Simulation summary

Calculations on Li5H4F (R-3m) with HSE06 yield a D_calc of 1.199 g cm⁻³, a mean nearest-neighbour (NN) spacing of 1.995 Å, a cell length a of 2.825 Å, a lattice parameter c of 34.70 Å and a mean distance d_avg of the 6 nearest atoms from the Li site of 2.000 Å.

With r2SCAN, we obtain for La4Rh4PbSi3 (I4mm) a D_calc of 7.719 g cm⁻³, a mean nearest-neighbour (NN) spacing of 2.696 Å, a cell length a of 6.027 Å, a lattice parameter c of 14.91 Å and an average distance from the La site to its first coordination shell of 3.235 Å.

Calculations on double perovskite Ba2ScNbO6 (Fm-3m) with r2SCAN yield a D_calc of 6.042 g cm⁻³, a mean nearest-neighbour (NN) spacing of 2.195 Å, a cell length a of 8.238 Å and a mean distance d_avg of the 5 nearest atoms from the Ba site of 2.913 Å. Experimentally, it has a = 8.234 Å (X-ray powder diffraction).

Calculations on BaBiO2I (I4mm) with HSE06 yield a D_calc of 6.776 g cm⁻³, a mean nearest-neighbour (NN) spacing of 2.602 Å, a cell length a of 4.120 Å, a lattice parameter c of 14.59 Å and a mean distance d_avg of the 4 nearest atoms from the Ba site of 2.580 Å.

Calculations on Mo3AlCN (P-3m1) with r2SCAN yield a D_calc of 7.828 g cm⁻³, a mean nearest-neighbour (NN) spacing of 2.245 Å, a cell length a of 2.902 Å, a lattice parameter c of 19.83 Å and an average distance from the Mo site to its first coordination shell of 2.162 Å.

Calculations on NaH (P6_3/mmc) with r2SCAN yield a D_calc of 1.427 g cm⁻³, a mean nearest-neighbour (NN) spacing of 2.411 Å, a cell length a of 3.318 Å, a lattice parameter c of 5.856 Å and a mean distance d_avg of the 6 nearest atoms from the Na site of 2.411 Å. In the lab, NaH (rock-salt, Fm-3m) shows a density of 1.396 g/cm³.

Calculations on MgCuGaSe3 (Cm) with HSE06 yield a D_calc of 4.640 g cm⁻³, a mean nearest-neighbour (NN) spacing of 2.431 Å, a cell length a of 13.43 Å, a b-axis lattice constant of 4.035 Å, a lattice parameter c of 5.769 Å and a conventional unit-cell parameter β of 115.4 °.

With r2SCAN, we obtain for TaFePtPd (I-4m2) a D_calc of 15.11 g cm⁻³, a mean nearest-neighbour (NN) spacing of 2.727 Å, a cell length a of 3.856 Å, a lattice parameter c of 7.958 Å and a mean distance d_avg of the 12 nearest atoms from the Ta site of 2.756 Å.

Calculations on CsRbHOBr (Cm) with PBEsol yield a D_calc of 3.741 g cm⁻³, a mean nearest-neighbour (NN) spacing of 2.104 Å, a cell length a of 13.96 Å, a b-axis lattice constant of 4.412 Å, a lattice parameter c of 4.556 Å and a conventional unit-cell parameter β of 94.36 °.

With r2SCAN, we obtain for Y3AgAu2Cu3In3 (Imm2) a D_calc of 9.203 g cm⁻³, a mean nearest-neighbour (NN) spacing of 2.902 Å, a cell length a of 4.802 Å, a b-axis lattice constant of 14.43 Å, a lattice parameter c of 6.790 Å and an average nearest-neighbor distance around Ag (CN = 8) of 2.951 Å.

With r2SCAN, we obtain for Ti2Te (P63/mmc) a D_calc of 6.126 g cm⁻³, a mean nearest-neighbour (NN) spacing of 2.783 Å, a cell length a of 3.419 Å, a lattice parameter c of 11.96 Å and a mean distance d_avg of the 6 nearest atoms from the Te site of 2.783 Å.

With r2SCAN, we obtain for ZrNbMoPd (F-43m) a D_calc of 9.194 g cm⁻³, a mean nearest-neighbour (NN) spacing of 2.830 Å, a cell length a of 6.536 Å and a mean distance d_avg of the 8 nearest atoms from the Pd site of 2.830 Å.

Calculations on Sc2In2YN5 (R3m) with HSE06 yield a D_calc of 6.410 g cm⁻³, a mean nearest-neighbour (NN) spacing of 2.293 Å, a cell length a of 3.294 Å, a lattice parameter c of 39.58 Å and a mean distance d_avg of the 6 nearest atoms from the Y site of 2.368 Å.

Calculations on LuScGe2O7 (C2) with r2SCAN yield a D_calc of 5.576 g cm⁻³, a mean nearest-neighbour (NN) spacing of 1.819 Å, a cell length a of 6.732 Å, a b-axis lattice constant of 8.803 Å, a lattice parameter c of 4.903 Å and a conventional unit-cell parameter β of 102.0 °.

With r2SCAN, we obtain for SrLaPd6Au4 (Immm) a D_calc of 11.69 g cm⁻³, a mean nearest-neighbour (NN) spacing of 2.811 Å, a cell length a of 5.511 Å, a b-axis lattice constant of 8.929 Å, a lattice parameter c of 9.544 Å and an average nearest-neighbor distance around Sr (CN = 18) of 3.426 Å.

With r2SCAN, we obtain for Hf3Ge (Pm-3m) a D_calc of 12.82 g cm⁻³, a mean nearest-neighbour (NN) spacing of 3.031 Å, a cell length a of 4.286 Å and a mean distance d_avg of the 12 nearest atoms from the Hf site of 3.031 Å.